r2SCAN run on lutetium iron oxide (LuFe2O4) (R-3m, rhombohedral) (remark: in its own antiferromagnetic order) finished: magnetic moment = 0.00 Bohr magnetons per atom [measured: net moment 0.414 μB/atom (a saturated moment, from the magnetisation)]
HSE06+D3 run on orthorhombic chromium monoboride (remark: in its own antiferromagnetic order) finished: magnetic moment = 0.00 Bohr magnetons per atom